DFT results

We ran HSE06 on r2SCAN geometries on a Ga atom (bonded to 4 O; 3.37 Å from the defect) at interstitial H (charge -1; as a hydroxyl; nearest metals Ga at 2.4 Å, Zn at 2.5 Å, In at 3.1 Å, Ga at 3.4 Å and Zn at 3.6 Å) in InGaZnO4 (amorphous, low density, 5.53 g/cm³) (remark: such values missed their lab check; a learned potential made the glass; metals trap two of the electrons, and in HSE06 such forms are almost never as stable as charge +1; includes a lasting rearrangement of the glass) and found that its quadrupole interaction constant C_Q of the ⁷¹Ga nucleus is 16.3 MHz.

We ran r2SCAN+rVV10 on one Ir atom on suspended single-layer 1H-WS2 with a vacancy cluster of one W plus three nearest-neighbour S atoms, cut from the top face (remark: this method missed its lab check) and found that its E_ads at the most favorable site, referenced to the isolated atom, positive for binding is 8.26 eV, its formation energy at the most stable site, referenced to bulk Ir is -0.68 eV and its energy of the most strongly bound site measured from the adatom state on the pristine sheet is -5.45 eV.

We ran DFT (r2SCAN) on BaGe (Cmcm) (axes c < a < b) and found that its cell parameter a is 5.081 Å, its cell length b is 12.066 Å and its c is 4.320 Å. In experiments on it, a = 5.062, b = 11.954, c = 4.301 Å (X-ray diffraction, on the paper's own axes).

When the coincidence interface of Al-terminated θ-CuAl2(001) with O-terminated α-quartz SiO2(0001) (matched at 3:5 surface cells, rotated by 15°, SiO2 strained by 3.5% and -0.4%) is calculated with DFT (r2SCAN) (remark: this method missed its lab check; an idealized interface; the partner is strained, as a thick film wouldn't be; a lower structure may exist; the partner has distorted; the bare oxygen-rich face may have a lower form), the adhesion work is 5.77 J/m² and the work of separation W_sep without interfacial atom transfer is 5.77 J/m².